Simulation summary

Crystal & Symmetry & Case & Functional & Remark & Result & expt. \\
\hline
FeSi-type RuSi & P213 & - & PBEsol & doubtful: it includes the strain energy of another functional's geometry & formation energy -0.70 eV/atom & RuSi (phase not stated): formation enthalpy -67 kJ/mol (298 K) \\
(101̄0) wurtzite InP surface & - & 3.6-Å-thick slab & RPBE+D3 & doubtful: it includes the strain energy of another functional's geometry & surface energy 0.53 J/m2 & InP (F-43m): surface energy 0.86 J/m² (single crystal, (110) face, indentation bend fracture) \\
BiSbI6 & P312 & sheet, 3 layers & HSE06@PBE & - & calculated smallest direct gap 2.636 eV & - \\
CoNiCu & #156 & - & PBE & - & formation energy 0.06 eV/atom & - \\
(001) orthorhombic IrSi surface & - & 12.5-Å-thick slab & PBE & - & work function 4.77 eV & IrSi (Pnma): work function 5.08 eV (photoemission in UHV) \\
cadmoselite (CdSe) & - & (101̄0) face, 7.4-Å-thick slab & HSE06@PBE & - & calculated band gap 2.12 eV & bulk CdSe (hexagonal, P63mc): band gap 1.74 eV \\
(101̄0) Ga₃AlIn₂N₆ surface & #157 & 4.9-Å-thick slab & PBEsol & - & ionization energy 5.19 eV & - \\
alpha-SnO & #129 & Sb incorporated on the Sn sublattice, doped with 6.25% antimony and biaxially strained by +0.5% in the (001) plane & LDA & - & density of states within about 0.4 eV of the Fermi level 0.069 states/eV per atom & - \\